Calculated properties

Within HSE06 hybrid DFT, CrPt12Zn3 (space group P4/mmm) (under biaxial strain of -1.5% in the (001) plane) is found to have a cell volume per atom of 15 Å³ per atom.
Within PBEsol+SOC, Hf2Fe2In (space group P4/mbm) is found to have a magnetic moment per atom of 0.5 μB/atom.
Within r2SCAN meta-GGA, W2B (space group I4/mcm) (at 6 GPa) is found to have a ΔV/V0 of -1.662 %.
Sr2ZrPdO6 (space group Fm-3m) was studied in DFT (PBEsol), where its static relative permittivity equals 31.
Within PET-OMat-S (machine-learned potential), BeGa2Te4 (space group I-4) (under biaxial strain of -1% in the (001) plane) is found to have a cell volume per atom of 29 Å³ per atom.
Within DFT (PBEsol), Hg5STe4 (space group Imm2) is found to have an E_f of -0.1 eV atom⁻¹.
NbCr4Mo5 (space group P4/mmm) was studied in DFT (PBEsol), where its cell volume per atom equals 14 Å³ per atom.
LaRu2Si (space group Cmcm) (at a pressure of 4 GPa) was studied in DFT (PBEsol), where its cell volume per atom equals 18 Å³ per atom.
Within HSE06 hybrid DFT, Sc4In3S (space group Cmmm) (remark: doubtful: it includes the strain energy of another functional's geometry) is found to have an E_f of -0.7 eV atom⁻¹.
VCrPt6 (space group P-6m2) was studied in DFT-LDA (remark: doubtful: it includes the strain energy of another functional's geometry), where its E_f equals -0.3 eV atom⁻¹.
Within AK13, Zr2SnS6 (space group P-3m1) (-1.2% biaxial strain in the (0001) plane) is found to have a hole effective mass mh* harmonically averaged over directions of 0.546 mₑ.
CoNi (space group C2/m) was studied in HSE06 hybrid DFT (remark: doubtful: it includes the strain energy of another functional's geometry), where its E_f equals -0.1 eV atom⁻¹.
Rb2CaSe2O8 (space group R-3m) was studied in vdW-DF-C09, where its calculated minimum vertical band gap equals 3.845 eV.
MgV2O2F8 (space group C2/m) (at a pressure of 1 GPa) was studied in DFT-LDA, where its cell volume per atom equals 13 Å³ per atom.
RuCo4Ag3 (space group Pmmm) was studied in r2SCAN meta-GGA, where its electronic density of states near the Fermi level (within about 0.2 eV) equals 0.587 states/eV per atom, its near-EF spin polarization equals -50.50 % and its highest spin magnetic moment among all atomic sites equals 2.065 μ_B.
Within MACE-MPA-0 (machine-learned potential), W3Mo3Ni2 (space group P4mm) is found to have an E_f of 0.1 eV atom⁻¹.
TiZr3S4Se4 (space group P3m1) was studied in HSE06+D3(BJ), where its E_f equals -1.4 eV atom⁻¹.
Au2MgSiS3Se (space group Cm) was studied in PET-OMat-S (machine-learned potential), where its bulk elastic modulus equals 31 GPa.
Within PET-OMAD-S+D3(BJ) (machine-learned potential), KMgBi (space group P4/nmm) is found to have an E_f of -0.5 eV atom⁻¹.
HgGeSe (space group P21/m) was studied in HSE06 hybrid DFT, where its calculated electronic band gap equals 0.0 eV.
Within DFT-LDA, stannite-type CuMn2InSe4 is found to have a calculated minimum vertical band gap of 0.663 eV.
hcp gold (space group P63/mmc) was studied in r2SCAN meta-GGA (remark: without LO-TO splitting), where its highest Γ-point phonon frequency equals 134 cm-1.
Within DFT-LDA, Ti3Co2Au3 (space group P-62m) (+2.25% shear deformation between [11-20] and [0001]) is found to have an electronic density of states near the Fermi level (within about 0.2 eV) of 0.731 states/eV per atom, an E_strained − E_unstrained of 1.258 meV atom⁻¹ and a shear stress σs of 1.282 GPa.
In3Ag2Co2Sb3 (space group P3m1) (-1.2% axial strain in the [1-100] direction) was studied in rev-vdW-DF2, where its calculated electronic band gap equals 0.0 eV.
wurtzite indium arsenide was studied in PET-OMat-S+D3(BJ) (machine-learned potential), where its polycrystalline shear modulus in the Voigt-Reuss-Hill approximation equals 24.62 GPa, its Young's modulus (Voigt–Reuss–Hill average) equals 63.91 GPa, its C11 equals 87.18 GPa, its C12 equals 40.79 GPa, its C13 equals 28.15 GPa and its C33 equals 105.5 GPa. Experiment gives InAs (F-43m) a shear modulus of 28 GPa and a Young's modulus of 76 GPa (polycrystal).
Sc3YGaN5 (space group Imm2) was studied in LDA (VWN), where its calculated electronic band gap equals 0.4 eV.
B27-titanium monoboride (+4.5% [100] uniaxial strain, lateral dimensions fixed) was studied in AM05, where its electronic density of states near the Fermi level (within about 0.2 eV) equals 0.526 states/eV per atom.
MnRhCoGe (space group F-43m) was studied in r2SCAN meta-GGA, where its lattice parameter a equals 5.894 Å, its calculated density equals 9.390 g/cm³ and its mean distance to the closest neighbouring atom equals 2.552 Å. Experiment gives it a = 5.89 Å (LiMgPdSn-type (Y-type) cubic Heusler, 300 K, powder XRD).
Within HSE12s, WSCl4 (space group P-1) is found to have a strong optical absorption onset E_onset at 10 μm⁻¹ of 2.999 eV, a R at 589 nm of 17.55 %, an optical constant n at 589 nm of 2.442, an optical extinction coefficient at a wavelength of 589 nm of 0.000, an optical constant n at 193 nm of 1.923 and an optical extinction coefficient at a wavelength of 193 nm of 0.714.
Within PET-OMat-S (machine-learned potential), Ta2CoCu (space group I4/mmm) is found to have a polycrystalline shear modulus in the Voigt-Reuss-Hill approximation of 60.34 GPa, a Young's modulus (Voigt–Reuss–Hill average) of 163.6 GPa, a C11 of 222.3 GPa, a C12 of 175.1 GPa, a C13 of 164.9 GPa and a C33 of 250.8 GPa.
Within r2SCAN meta-GGA, Pt5Ti2Al7 (space group Cmmm) (at the lattice parameters of Pt5Cu2Al7) is found to have a mean distance to the closest neighbouring atom of 2.623 Å and an average Ti-site bond length (12 nearest neighbors) of 2.736 Å.
MgZrCd (space group P4/nmm) was studied in r2SCAN meta-GGA, where its electronic density of states near the Fermi level (within about 0.2 eV) equals 0.551 states/eV per atom, its polycrystalline shear modulus in the Voigt-Reuss-Hill approximation equals 36.94 GPa, its Young's modulus (Voigt–Reuss–Hill average) equals 93.42 GPa, its C11 equals 121.4 GPa, its C12 equals 25.29 GPa and its C13 equals 54.64 GPa.